Computed values

GdV6Sn6 (No. 191); DFT-PBEsol; a-axis lattice constant: 5.441 angstrom; unit-cell edge length c: 9.148 angstrom; vs experiment: a = 5.535, c = 9.18 Å (MgFe6Ge6-type hexagonal, single crystal, 300 K, single-crystal X-ray diffraction)
MgCd2Cl6, neutral Cl monovacancy (next to 1 Cd and 2 Mg) in a sheet, calculated in a cell of 27 atoms; DFT-HSE06; height difference Δz between the highest and lowest atoms: 3.089 angstrom; avg. 1NN radial relaxation around the defect (+ outward, − inward): 0.031 angstrom; largest displacement of a host atom: 0.659 angstrom
In4Ga4SSe7 (No. 8), neutral In monovacancy (site 2 of 4), calculated in a cell of 48 atoms; HISS; calculated maximum bandgap in the neighbourhood of the Fermi energy: 1.036 eV; calculated HOMO-LUMO gap: 0.000 eV; maximum local spin moment: 0.278 μ_B
PtCoGe, (010) film, about 9 Å thick (on the ordered crystal's own axes); DFT-HSE06; calculated band-gap energy: 0.00 eV
La2PTe (No. 166), S on the Te site, 1-in-7 replacement; DFT (LDA); electronic density of states near the Fermi level (within about 0.4 eV): 0.382 states/eV per atom
FrAuSe (Cmcm), (100) surface, 3.6 Å film; r2SCAN+D4; conduction band minimum below the vacuum level: 1.99 eV
RhPt6Au (No. 123), neutral Au monovacancy, 32 atoms per supercell, pure elements as reference; PET-OMAD-S (machine-learned potential); defect formation enthalpy ΔHf: 0.82 eV
Pb7Se3Te4 (No. 8), neutral antisite Te on the Pb sublattice (site 7 of 7), 42 atoms per supercell, pure elements as reference; MACE-MPA-0 (machine-learned potential); defect formation enthalpy ΔHf: 1.49 eV
La2Zn3Ga2 (No. 12); DFT-PBEsol; formation energy per atom: -0.46 eV per atom
Zr2TaSe5Te (No. 8); r2SCAN+D3(BJ)-ATM; electronic density of states near the Fermi level (within about 0.2 eV): 0.354 states/eV per atom
Mg2GePbP4 (No. 82); DFT-PBEsol; mean atomic volume: 24.0 Å³ per atom
Ir3Zn7 (No. 12); DFT-HSE06; calculated band-gap energy: 0.00 eV